Computed values

Formula	Symmetry	experiment	Functional	Remark	Top optical phonon [cm-1]
Na₂TiWO₆	P1̄	-	HSE06 hybrid DFT	without LO-TO splitting	882
KLuF₄	Cmcm	-	r²SCAN+rVV10	without LO-TO splitting	554
Y₂O₂(CO₃)	Cmcm	-	HSE06 hybrid DFT	without LO-TO splitting	1623
alpha-GaPO₄	-	-	DFT (PBEsol)	without LO-TO splitting	1158
beta-TeO₂	-	TeO2 (P41212): highest zone-centre phonon 786 cm⁻¹ (at 85 K, by Raman scattering, on a single crystal)	HSE06 hybrid DFT	without LO-TO splitting	785
Ti₃O₃N₂	Cmcm	-	DFT (PBEsol)	without LO-TO splitting	727
Pr6O7Se2	P31m	-	r2SCAN meta-GGA	without LO-TO splitting	503
Ra2ZrSe4	Pnma	-	r²SCAN+rVV10	without LO-TO splitting	313
Na₂SO₃	P3̄	-	r2SCAN meta-GGA	without LO-TO splitting	979
Tl₂SnF₆	P3̄m1	-	r2SCAN meta-GGA	without LO-TO splitting	555
CaPb₂F₆	P6̄2m	-	r2SCAN meta-GGA	without LO-TO splitting	390
BiO(IO₃)	Pca2₁	-	r²SCAN+D4	without LO-TO splitting	784
VReO₆	P1	-	r2SCAN meta-GGA	without LO-TO splitting	996
TiTaN₃	R3c	-	r2SCAN meta-GGA	without LO-TO splitting	855
RbK2F7	C2/m	-	r²SCAN+rVV10	without LO-TO splitting	511
KCl2F	P-6m2	-	HSE06 hybrid DFT	without LO-TO splitting	499